Calculated properties

zincblende tin carbide (F-43m, cubic)
functional: PET-OMat-S (machine-learned potential)
bulk modulus B0: 119 GPa

wurtzite gallium nitride
functional: PBEsol
remark: without LO-TO splitting
highest Γ-point phonon frequency: 678 1/cm
expt.: highest zone-centre phonon = 692 cm⁻¹ (300 K, inelastic x-ray scattering)